{"formula": "Al4PAs3", "sg": "Cm", "case": "Cm order with 46% unlike pairs", "xc": "DFT (PBE)", "total energy minus that of the Cm configuration in which 42% of pairs are unlike [meV atom⁻¹]": -0.459}
{"formula": "B2 IRb", "case": "-2% (001) biaxial strain", "xc": "DFT (PBE)", "remark": "without LO-TO splitting", "highest phonon wavenumber at q = 0 (without LO–TO splitting) [cm-1]": 64, "experimental value": "IRb (Fm-3m): highest zone-centre phonon 76 cm⁻¹ (film, far-infrared transmission)"}
{"formula": "CSiTa2", "sg": "R-3m", "xc": "SCAN", "remark": "doubtful: it includes the strain energy of another functional's geometry", "E_f [eV/atom]": -0.3}
{"formula": "N3Ta2V", "sg": "P-6", "xc": "TPSS", "remark": "doubtful: it includes the strain energy of another functional's geometry", "E_f [eV/atom]": -1.1}